{"formula": "Na2SrGeS4", "sg": "I-42m", "case": "-3% uniaxial strain along [001]", "xc": "r²SCAN+D3(BJ)", "theoretical smallest direct gap [eV]": 2.997, "measured": "unstrained Na2SrGeS4 (R3c): band gap 3.8 eV (powder, optical absorption edge)"}
{"formula": "silver manganese silicide AgMnSi", "sg": "F-43m, #216", "xc": "GGA-PBE", "remark": "without LO-TO splitting", "top optical phonon [cm⁻¹]": 233}
{"formula": "lead tin oxide Pb3SnO4", "sg": "Pm, #6", "xc": "HSE06@PBE", "theoretical band gap [eV]": 2.45}
{"formula": "cobalt titanium fluoride CoTiF6", "sg": "Fm-3m, #225", "case": "(001) in-plane biaxial strain of -4.5%, no out-of-plane cell relaxation", "xc": "HSE06 hybrid DFT", "remark": "not the ground state", "net moment [μB per atom]": 0.38}